First-principles data

[Stillinger-Weber (force field)] Cd3S2Se (Cm, monoclinic), (100)-plane biaxial strain: -2.25%: volume = 25.0 Å³/atom
[PET-OMat-S+D3(BJ) (machine-learned potential)] WSTe (R3m, rhombohedral), (0001)-plane biaxial strain: +1%: lowest optical phonon at the zone centre (negative if imaginary) = 152.3 cm⁻¹
[PBE] ZrHf2TiS8 (C222, orthorhombic), uniaxial strain ε = +3% along [001]: longest distance from Hf to its first shell of neighbours = 2.539 Å, mean transverse strain = -1.213 %
[PBE] rock-salt silicon carbide (remark: doubtful: it includes the strain energy of another functional's geometry): energy of formation = 0.48 eV/atom; vs measured: SiC (cubic, F-43m): formation enthalpy -66.9 kJ/mol (298 K)
[PBEsol] Pt2Ni2SiGe3 (Pm, monoclinic): lattice constant a = 5.381 Å, lattice constant b = 3.565 Å, lattice constant c = 5.984 Å, density = 10.90 g/cm³, mean distance to the nearest neighbour = 2.373 Å, β of the conventional cell = 90.14 °
[PBEsol] cubic RbBiO3, cell parameters taken from CsBiO3: calculated band gap = 0.00 eV
[r2SCAN] gallium telluride, two-dimensional (2D) nanosheet: electron affinity = 3.71 eV
[SevenNet-l3i5 (machine-learned potential)] Sb4SSeTe4 (C2/m) (remark: doubtful: it includes the strain energy of another functional's geometry): energy of formation = -0.17 eV/atom
[LDA] cubic gallium phosphide: bulk modulus = 90 GPa; vs measured: bulk modulus 88.8 GPa (single crystal, 300 K, from single-crystal elastic constants)
[PBEsol] HfNi2Si2 (I4/mmm, tetragonal), uniaxial strain ε = -1% along [001]: lattice constant a = 3.726 Å, lattice constant c = 9.508 Å, density = 8.856 g/cm³, mean distance to the nearest neighbour = 2.363 Å, shortest distance from Ni to its first shell of neighbours = 2.236 Å, longest distance from Ni to its first shell of neighbours = 2.236 Å
[PBE] Cd2SSe (P3m1, trigonal), cell parameters taken from Hg2SSe: mean distance to the nearest neighbour = 2.631 Å, mean distance from the Cd site to its 4 nearest neighbours = 2.659 Å
[HSE06@PBE] Y2O3 (P6/mmm), started as P-62m: calculated band gap = 3.58 eV; vs measured: Y2O3 (Ia-3): band gap 5.6 eV (approximate value)
[PET-OMat-S (machine-learned potential)] HfVN2 (Imm2, orthorhombic): bulk modulus = 266 GPa
[HSEsol] Al2NP (P3m1, trigonal): calculated smallest direct gap = 0.255 eV
[HSE06@PBE] Ga7AlP8 (P3m1): calculated smallest direct gap = 2.208 eV
[vdW-DF-C09] Cu2ZnSnO4 (P4mm) (remark: doubtful: it relaxed to a cell whose proportions differ from the given one's by over 8%): energy of formation = -0.95 eV/atom
[PBE] PtCuAlAs (Pmn21, orthorhombic): density of states within about 0.2 eV of the Fermi level = 0.331 states/eV per atom
[LDA] antifluorite sodium oxide, uniaxial strain ε = -2.4% along [111]: static permittivity = 6.5; vs measured: unstrained Na2O (Fm-3m): static permittivity 15 (at 450 MHz)
[rev-vdW-DF2] AgMgAuSn (F-43m, cubic), at a pressure of 1.5 GPa: density of states within about 0.2 eV of the Fermi level = 0.316 states/eV per atom, mean Fermi velocity = 8.917 10⁵ m/s
[MACE-MPA-0 (machine-learned potential)] Cu2CdSnO4 (C2/m, monoclinic): shear modulus (Hill average) = 30.09 GPa, Young's modulus (Hill average) = 81.51 GPa
[LDA] TaMo3CN (Cm, monoclinic), (001)-plane biaxial strain: +1.5%: calculated band gap = 0.00 eV
[HSE06@PBE] BaCaHfZrO6 (Pmmm, orthorhombic): calculated band gap = 5.26 eV
[r2SCAN] cesium germanium chloride (R3m, rhombohedral): hole mass (harmonic mean over directions) = 0.283 m_e
[MACE-MPA-0 (machine-learned potential)] Pt2GeSi (Pmc21), +3% biaxial strain in the (001) plane, other dimensions held: energy relative to the unstrained cell = 27.14 meV/atom, mean in-plane stress, positive in tension = 8.028 GPa
[GW (G₀W₀@PBE)] calcium titanate (Amm2, orthorhombic): calculated smallest direct gap = 4.762 eV; vs measured: CaTiO3 (orthorhombic perovskite, Pnma): smallest direct gap 3.5 eV (Gamma-Gamma, approximate)
[PBEsol] K2AgSbBr6 (Fm-3m, cubic), at a pressure of 3 GPa: volume = 30.6 Å³/atom
[r2SCAN] AgCu2Ga (P4/mmm), +2% biaxial strain in the (001) plane: volume = 13.8 Å³/atom
[r2SCAN] bcc iron, at a pressure of 8 GPa: volume = 11.2 Å³/atom; vs measured: Fe (Im-3m) at ambient pressure: volume 11.76 Å³/atom (298 K, diffraction)
[PBE] GaAlAsSb (P3m1, trigonal), (0001)-plane biaxial strain: -1.5%: strain normal to the (0001) plane = 0.625 %
[GLLB-SC] BeCd2S2Se (P3m1): mean electron mass = 0.19 m_e
[SevenNet-l3i5 (machine-learned potential)] NiAs-type MoN (P63/mmc), +2.25% biaxial strain in the (10-10) plane, other dimensions held: energy relative to the unstrained cell = 26.41 meV/atom, mean in-plane stress, positive in tension = 17.35 GPa
[HSE06] Li2CuBr3 (P-3m1, trigonal): calculated band gap = 3.87 eV